{"compound": "SiGe", "space_group": "Pmc21", "method": "DFT-PBE", "lattice constant a [Å]": 3.969, "lattice constant b [Å]": 5.604, "lattice constant c [Å]": 11.92, "density [g/cm³]": 3.786, "mean distance to the nearest neighbour [Å]": 2.404, "shortest distance from Si to another atom [Å]": 2.375}
{"compound": "TiCoAl₂", "space_group": "R3m", "method": "EAM (force field)", "remark": "doubtful: it relaxed to a cell whose proportions differ from the given one's by over 8%; without LO-TO splitting", "highest zone-center phonon frequency [cm⁻¹]": 306}
{"compound": "CaCH₂O₃Cl", "space_group": "C2/m", "method": "DFT (r2SCAN)", "remark": "doubtful", "hole mass (harmonic mean over directions) [m_e]": 2.870}
{"compound": "YSc₂N₃", "space_group": "I4/mmm", "method": "BLYP", "formation energy [eV per atom]": -1.83}
{"compound": "SrHgPBr", "space_group": "Pmm2", "method": "PBE+D3(BJ)", "volume [Å³ per atom]": 29.2}
{"compound": "ScGaAl₂N₄", "space_group": "Pm", "system": "ε_biax = +4.5% in the (010) plane", "method": "DFT (r2SCAN)", "volume [Å³ per atom]": 12.4}
{"compound": "WTiO₄", "space_group": "Cmmm", "system": "ε_biax = -1.5% in the (100) plane, all other strains zero", "method": "DFT-PBE", "density of states within about 0.2 eV of the Fermi level [states/eV per atom]": 0.591, "energy relative to the unstrained cell [meV/atom]": 9.360, "mean in-plane stress, positive in tension [GPa]": -9.499}
{"compound": "Fe₂AlB₂", "space_group": "Cmmm", "method": "DFT-PBE", "volume [Å³ per atom]": 9.2, "observed": "volume = 9.28 Å³/atom (diffraction)"}
{"compound": "RuCoPtNi", "space_group": "Pmmm", "system": "in the unit cell of FeCoPtNi", "method": "rev-vdW-DF2", "calculated band gap [eV]": 0.00}
{"compound": "LiMnRhO₄", "space_group": "Imma", "system": "uniaxial [100] strain of +2%, laterally clamped", "method": "PBE+U", "net magnetic moment [μB per atom]": 0.43}
{"compound": "Be₂GaN₂Cl", "space_group": "P6̄m2", "method": "PET-OMAD-S+D3(BJ) (machine-learned potential)", "formation energy [eV per atom]": -0.64}
{"compound": "ScInN₂", "space_group": "C2/m", "method": "PET-MAD-S 1.6+D3(BJ) (machine-learned potential)", "volume [Å³ per atom]": 11.8}
{"compound": "Ba2TiVS6", "space_group": "P-3m1", "system": "+2% biaxial strain in the (0001) plane, other dimensions held", "method": "DFT-PBEsol", "remark": "doubtful", "density of states within about 0.2 eV of the Fermi level [states/eV per atom]": 0.362, "spin polarisation near the Fermi level [%]": 46.69}
{"compound": "PbH2", "space_group": "Pnma", "method": "DFT-PBEsol", "volume [Å³ per atom]": 15.7}
{"compound": "NiAs-type MoN", "system": "ε_[0001] = -1.2%, uniaxial", "method": "DFT-PBEsol", "calculated band gap [eV]": 0.00, "observed": "unstrained MoN (P63mc): band gap = 0 eV (a metal, no gap)"}
{"compound": "TiSiO₄", "space_group": "Cmmm", "system": "ε_biax = -2.25% in the (010) plane", "method": "DFT-PBEsol", "lattice constant a [Å]": 6.098, "lattice constant b [Å]": 6.324, "lattice constant c [Å]": 2.723, "density [g/cm³]": 4.426, "mean distance to the nearest neighbour [Å]": 1.789, "shortest distance from Ti to its first shell of neighbours [Å]": 1.877}
{"compound": "Sc₅GaN₆", "space_group": "C2/m", "system": "[001], [010] shear strain component = +1.5%", "method": "DFT-PBE", "remark": "doubtful: the gap is so narrow that the bands may be inverted", "hole mass (harmonic mean over directions) [m_e]": 0.358}
{"compound": "CdZnSn₂O₆", "space_group": "R3", "system": "[112̄0], [0001] shear strain component = +4.5%", "method": "MACE-MPA-0 (machine-learned potential)", "energy relative to the unstrained cell [meV/atom]": 1.414, "shear stress [GPa]": 0.795}
{"compound": "GdIrSi₃", "space_group": "I4mm", "method": "DFT-PBEsol", "formation energy [eV per atom]": -0.88}
{"compound": "CrPCl", "system": "2D sheet, +1% in-plane uniaxial strain perpendicular to the shortest lattice vector", "method": "CHGNet 0.3.0 (machine-learned potential)", "energy relative to the unstrained cell [meV/atom]": 0.256, "uniaxial stress, positive in tension [N/m]": 0.203}
{"compound": "MgIn₂Se₄", "space_group": "I4̄2d", "method": "PBE+D3(BJ)", "lowest optical phonon at the zone centre (negative if imaginary) [cm⁻¹]": -30.85}
{"compound": "SiV2MoO10", "system": "sheet, +1.5% uniaxial strain in its plane, at right angles to a shortest lattice vector", "method": "DFT-PBEsol", "ionization potential [eV]": 8.28}
{"compound": "tetragonal ZrOS", "space_group": "P4/nmm", "system": "-2.4% biaxial strain in the (110) plane", "method": "DFT (LDA)", "hole mass (harmonic mean over directions) [m_e]": 0.484}
{"compound": "Zn₂Ga₂O₅", "space_group": "P6₃/mmc", "method": "SevenNet-l3i5 (machine-learned potential)", "bulk modulus [GPa]": 161}